Task: estimate the r2SCAN result for In<sub>Pd</sub> (6-fold site) in Pd<sub>7</sub>ZnAs<sub>2</sub>Te<sub>2</sub> (C2/m) (1 out of 28).
Answer: density of states within about 0.4 eV of the Fermi level 0.409 states/eV per atom

Task: estimate the LAK result for Ta substituting for Mg in MgO2 (Pa-3) (1 in 8) (remark: doubtful: it includes the strain energy of another functional's geometry).
Answer: substitution energy -1.7 eV

Q: What does r2SCAN give for the (11-20) surface of TlCrOsO6 (P312) (10.2 Å film) (remark: doubtful: the gap is so narrow that the bands may be crossed or inverted)?
A: The computed band gap is 0.1 eV.

Task: estimate the r2SCAN result for V<sub>C</sub><sup>×</sup> in Ta<sub>4</sub>AuSiC<sub>2</sub> (P-6m2) (32 atoms per supercell).
Answer: mean outward shift of the defect site's first shell of neighbours -0.022 Å and largest shift of a host atom 0.076 Å

Task: estimate the LDA result for a neutral N vacancy (next to 3 Ge and 1 Zr) in Zr3Ge3N8 (Imm2) (28-atom cell, from the pure elements) (remark: doubtful: it includes the strain energy of another functional's geometry).
Answer: defect formation energy 1.9 eV

Q: What does SG4 give for Sn<sub>Ge</sub> (9-fold site) in BaPd<sub>6</sub>Ge<sub>4</sub> (P-6m2) (1 out of 12)?
A: The density of states within about 0.4 eV of the Fermi level is 0.444 states/eV per atom.

Q: What does optB88-vdW give for Sc<sub>2</sub>Co<sub>4</sub>MgZn (Amm2) (remark: doubtful: it includes the strain energy of another functional's geometry)?
A: The energy of formation is -0.2 eV per atom.

Task: estimate the HSE06 result for As substituting for S (site 1 of 2) in BaCu2SnS4 (P3121) (1 in 12).
Answer: computed widest gap near the Fermi level 1.083 eV and computed gap between filled and empty levels 0.000 eV
When undoped BaCu2SnS4 (P3221) is measured, the band gap is 1.96 eV (powder).